| Formula | Symmetry | Case | Method | Remark | Computed energy band gap [eV] | expt. |
|---|---|---|---|---|---|---|
| MoNb | #74 | - | r2SCAN+SOC | - | 0.00 | - |
| Al<sub>2</sub>BP<sub>3</sub> | #156 | +3% uniaxial deformation along [0001], cell otherwise fixed | evGW0@r2SCAN | - | 1.87 | - |
| BiSc<sub>2</sub>KO<sub>6</sub> | #146 | at 8 GPa | vdW-DF2 | - | 0.81 | - |
| InNiAu | #216 | - | WC | - | 0.00 | - |
| CaMgO<sub>2</sub> | #166 | -1.6% (0001) biaxial strain | r2SCANh | - | 5.88 | - |
| AgYS<sub>2</sub> | #19 | - | DD-r2SCANH | - | 2.84 | - |
| Al<sub>2</sub>InSc<sub>3</sub>N<sub>6</sub> | #47 | - | DSH | - | 2.12 | - |
| ZnIr<sub>3</sub>W<sub>2</sub> | #123 | - | hybrid DFT (HSE06) | - | 0.00 | - |
| InSc<sub>2</sub>YN<sub>4</sub> | #99 | - | PBE0 | - | 2.18 | - |
| η-AuSn4 | Ccce | +1.6% uniaxial strain along [100] | hybrid DFT (HSE06) | - | 0.00 | - |
| FrAlS2 | C2/c | - | hybrid DFT (HSE06) | - | 4.17 | - |
| InPdNb<sub>3</sub>Hf | #1 | - | BLYP | - | 0.00 | - |
| Ga<sub>2</sub>Pt<sub>3</sub>NiCa<sub>4</sub> | #8 | - | hybrid DFT (HSE06) | - | 0.00 | - |
| ordered CdS<sub>0.25</sub>Te<sub>0.75</sub> | #38 | - | HISS+SOC | - | 1.14 | - |
| Ru<sub>2</sub>LaGeP | #107 | +1% (001) biaxial strain | BLYP | - | 0.00 | - |
| indium(II) selenide (InSe) | #58 | - | PBEsol+D3(BJ) | - | 0.87 | InSe (γ, R3m): band gap 1.25 eV (single crystal, 298 K, PL peak energy, exfoliated multilayer flake about 20 nm thick, photoluminescence) |
| SnTiZr<sub>2</sub>S<sub>6</sub>Se<sub>2</sub> | #8 | - | HSE06+D3(BJ) | doubtful | 0.39 | - |
| NiNb | #123 | using the NbPt cell parameters | DFT (r2SCAN) | - | 0.00 | - |
| hexagonal zinc telluride | #186 | - | DFT (LDA) | - | 0.95 | ZnTe (P63mc): band gap 2.3 eV (nanostructure, micro-photoluminescence of single nanowires at room temperature) |
| ordered Cs<sub>0.5</sub>Rb<sub>0.5</sub>HS | #6 | biaxially strained by +1.5% in the (100) plane, cell otherwise fixed | hybrid DFT (HSE06) | - | 4.07 | - |
| BeZn2Se3 | P3m1 | on the lattice of BeZn2S3 | hybrid DFT (HSE06) | - | 3.03 | - |
| BaMnWO6 | P312 | +2% uniaxial strain along [11-20] | PBEsol+U+SOC | - | 2.16 | - |
| AlBNP | #26 | - | DFT (LDA) | - | 0.80 | - |
| VCa<sub>5</sub>O<sub>6</sub> | #12 | - | hybrid DFT (HSE06) | not the ground state | 2.77 | - |
| cadmium(II) selenide (CdSe) | #160 | - | hybrid DFT (HSE06) | - | 1.50 | CdSe (P63mc): band gap 1.8 eV (0 K) |
| AgPt<sub>3</sub> | #65 | - | hybrid DFT (HSE06) | - | 0.00 | - |
| AgNiMg<sub>2</sub> | #225 | - | DFT (LDA) | - | 0.00 | - |
| Al<sub>5</sub>InP<sub>3</sub>Sb<sub>3</sub> | #156 | - | hybrid DFT (HSE06) | - | 0.29 | - |
| NbTlO<sub>4</sub> | #13 | - | evGW0@r2SCAN | - | 3.69 | - |
| Na2K3Br5 | C2/m | - | evGW0@r2SCAN | - | 7.24 | - |
| NiVTa<sub>2</sub> | #123 | - | DFT (LDA) | - | 0.00 | - |
| K4TlF5 | I4 | - | HISS | - | 6.10 | - |